First-principles data

Formula & Symmetry & Case & observed & Method & Remark & Volume per atom [Å³/atom] \\
\hline
Sn3CGe2 & I-4m2 & - & - & DFT-PBEsol & - & 23.8 \\
Pb2RuSnO6 & P4/mmm & - & - & CHGNet 0.3.0 (machine-learned potential) & - & 13.5 \\
NbSn2S5Se & P3m1 & - & - & r²SCAN+D3(BJ) & - & 22.3 \\
GeRuSe4 & Cmmm & under 0.5 GPa & - & PET-OMAD-S (machine-learned potential) & - & 21.5 \\
MnNi2Ge2 & Cmcm & (100) in-plane biaxial strain of -2% & - & DFT-PBE & doubtful & 13.5 \\
Pd2Ni3 & C2/m & no spin & - & DFT-PBE & - & 12.7 \\
KNaIn7 & P3m1 & - & - & DFT-PBE & - & 30.2 \\
CdI2-type hafnium diselenide & - & - & - & vdW-DF2 & - & 28.0 \\
VRu2IrO8 & Imm2 & under 10 GPa & - & DFT-PBEsol & - & 9.9 \\
Zr2HfCN2 & I4/mmm & - & - & PET-MAD-S 1.6 (machine-learned potential) & - & 12.3 \\
CoNiGe2 & Pmc21 & +1.5% biaxial strain in the (100) plane & - & DFT-PBE & - & 13.6 \\
Cs2NaAlH6 & Fm-3m & - & - & SevenNet-l3i5 (machine-learned potential) & - & 16.2 \\
B1 silver chloride & - & under 1 GPa & AgCl (Fm-3m) at ambient pressure: volume 21.33 Å³/atom (diffraction) & PET-OMat-S (machine-learned potential) & - & 21.5 \\
bcc nickel & - & - & Ni (Fm-3m): volume 10.94 Å³/atom (293 K, diffraction) & DFT-PBEsol & - & 10.4 \\
MoRu & P-6m2 & under 2.5 GPa & - & DFT-r2SCAN & - & 14.4 \\
CdHgSeTe & I-4m2 & - & - & MACE-MPA-0 (machine-learned potential) & - & 33.8 \\
Sr2SbPO6 & Fm-3m & - & - & MACE-MPA-0 (machine-learned potential) & - & 12.9 \\
Ga2Al3PSb4 & R3m & (0001) in-plane biaxial strain of +2% & - & PET-OMat-S (machine-learned potential) & - & 29.0 \\
TiWAs2 & Imm2 & (010) in-plane biaxial strain of +1% & - & DFT-PBEsol & - & 16.2 \\
ZrSi3C2Ge2 & Cmm2 & under 5 GPa & - & DFT-r2SCAN & - & 15.6 \\
AuAg2In2 & Aea2 & at 4 GPa & - & PET-OMAD-S (machine-learned potential) & - & 19.6 \\
Al3PAs2 & P3m1 & - & - & DFT-PBEsol & - & 22.1 \\
Ta2VO6 & P-421m & - & Ta2VO6 (P42/mnm): volume 11.05 Å³/atom (diffraction) & DFT-PBE & - & 11.7 \\
BaHfNi4Al6 & P6/mmm & - & - & DFT-PBEsol & - & 15.9 \\
CuAgBr2 & R3m & uniaxial [0001] strain of -2% & - & GFN1-xTB (tight binding) & - & 27.6 \\
TaSbO5 & Cmcm & - & - & DFT-PBEsol & - & 18.2 \\
LiCAF (LiCAF) & - & - & volume 11.57 Å³/atom (diffraction) & LDA+U & - & 11.0 \\
NaNbS2 & P63/mmc & (10-10) in-plane biaxial strain of -1.2% & unstrained NaNbS2 (P63/mmc): volume 17.81 Å³/atom (diffraction) & DFT-PBE & - & 17.7 \\
rocksalt magnesium sulfide & - & - & volume 17.61 Å³/atom (diffraction) & DFT-PBEsol & - & 17.7 \\
Sr2HfTiO6 & P4/mmm & uniaxial [100] strain of -0.5% & - & PET-OMat-S (machine-learned potential) & - & 13.2 \\
alpha-aluminum sulfide & P61 & (0001) in-plane biaxial strain of +1% & - & DFT-PBE & - & 22.3 \\
MgSiO3 (magnesium metasilicate) & R32 & uniaxial [1-100] strain of -1.2% & unstrained MgSiO3 (Pbca): volume 10.40 Å³/atom (diffraction) & rigid-ion Morse (force field) & - & 9.1 \\